Simulation summary

compound; space group; system; experiment; method; result
monoclinic LaPO4 (lanthanum phosphate); P21/c, no. 14; -; bulk modulus = 99 GPa (monazite); r2SCAN; bulk elastic modulus 116 GPa
Ta3Se2; I4/mmm; -; -; the bands' velocities (r2SCAN, with PBEsol's spin-orbit correction); unscreened plasma frequency ωp from the r²SCAN functional 3.94 eV
monoclinic SnCdCu2SeS3; Cm, no. 8; (001) facet; -; r2SCAN; surface energy per unit area 0.3 J m-2
monoclinic TiBa2OF6; Cc, no. 9; (130) facet; -; r2SCAN+U+rVV10; surface energy per unit area 0.5 J m-2
orthorhombic Ni4Sr3As4; Immm, no. 71; -; -; r2SCAN; formation energy from the elements -0.8 eV/atom
orthorhombic CdBaO2; Pnma, no. 62; -; volume = 16.86 Å³/atom (diffraction); r2SCAN+rVV10; volume 17 Å³/atom
Ga2Sn2Se5; Pna21; -; -; HSE06; calculated VBM–CBM gap 2.0 eV
tetragonal In4PS3; I4/mmm, no. 139; -; -; linear response in PBEsol; dimensionless e-ph coupling constant 0.68